Simulation summary

PBE predicts that Ti<sub>5</sub>HfSb<sub>2</sub> (#115) has a formation energy from the elements of -0.34 eV atom⁻¹.

r2SCAN+rVV10 gives CoK<sub>2</sub>O<sub>2</sub> (#63) a net magnetization of 0.00 μB/atom.

r2SCAN predicts that MoK<sub>3</sub>O<sub>3</sub> (#148) has a volumetric mass density of 3.09 g cm⁻³, an energy above the convex hull of competing phases of 10 meV per atom and an atomisation energy per atom of 4.12 eV atom⁻¹.

HSE06 predicts that GaPO4 (C2221) has a theoretical E<sub>gap</sub> of 6.61 eV. As measured, GaPO4 (P3121) has a band gap of 7.1 eV.

r2SCAN gives PtMn<sub>2</sub>O<sub>6</sub> (#136) a net magnetization of 0.00 μB/atom.

r2SCAN+U+rVV10 predicts that marokite (Mn<sub>2</sub>CaO<sub>4</sub>) has a formation energy from the elements of -2.48 eV atom⁻¹.

r2SCAN gives CuLuAs<sub>2</sub> (#129) a formation energy from the elements of -0.84 eV atom⁻¹.

r2SCAN gives orthorhombic NaVP₂S₆ (#43) a formation energy from the elements of -0.74 eV atom⁻¹.

r2SCAN+rVV10 gives PbTlF<sub>3</sub> (#167) a formation energy from the elements of -2.22 eV atom⁻¹.

r2SCAN gives double perovskite CuSr<sub>2</sub>TeO<sub>6</sub> a largest local moment of 0.68 Bohr magnetons, a saturation magnetization of 0.00 T and an energetic preference for ferromagnetism over the lowest-lying alternative ordering of -1.6 meV per magnetic atom. In experiments on CuSr2TeO6 (I4/m), the ordered moment is 0.69 μB (for Cu, at 1.5 K, by neutron diffraction).

PBE predicts that TiCs<sub>4</sub>Se<sub>4</sub> (#137) has a formation energy from the elements of -1.29 eV atom⁻¹.

r2SCAN+rVV10 predicts that CrCa<sub>3</sub>SbO<sub>3</sub> (#176) has a cell volume per atom of 18.0 A^3/atom.

PBE predicts that CaSrF<sub>4</sub> (#141) has a cell volume per atom of 15.3 A^3/atom.

PBE predicts that KBF4 (Cc) has a net magnetization of 0.00 μB/atom.

PBE gives PdErSi (#62) (remark: 4f moments left out) a net magnetization of 0.00 μB/atom.

r2SCAN gives Be<sub>15</sub>Re<sub>2</sub>Gd<sub>2</sub> (#166) a volumetric mass density of 6.32 g cm⁻³, an energy above the convex hull of competing phases of 139 meV per atom, an atomisation energy per atom of 4.32 eV atom⁻¹ and a total DOS at the Fermi energy of 0.27 per eV per atom.

r2SCAN+rVV10 gives PtBaC<sub>2</sub> (#129) a net magnetization of 0.00 μB/atom.

r2SCAN+rVV10 predicts that PON (P1) has a cell volume per atom of 14.9 A^3/atom.

HSE06 gives AuCsSe (#63) a theoretical smallest direct gap of 2.84 eV.

r2SCAN gives AuEuGe (#194) a cell volume per atom of 23.7 A^3/atom. Experiment gives AuEuGe (Imm2) a volume of 22.27 Å³/atom (diffraction).

PBE gives MnLi<sub>2</sub>F<sub>4</sub> (#65) a formation energy from the elements of -2.66 eV atom⁻¹.

r2SCAN+rVV10 predicts that Cd<sub>3</sub>Tl<sub>2</sub>Se<sub>4</sub> (#62) has a shear modulus G of 13.1 GPa and a Young's modulus of elasticity of 34.6 GPa.

r2SCAN+U gives Ni<sub>2</sub>LiKO<sub>4</sub> (#14) a cell volume per atom of 10.0 A^3/atom.

vdW-DF-cx predicts that CaCl2 (Fm-3m) has a net magnetization of 0.00 μB/atom.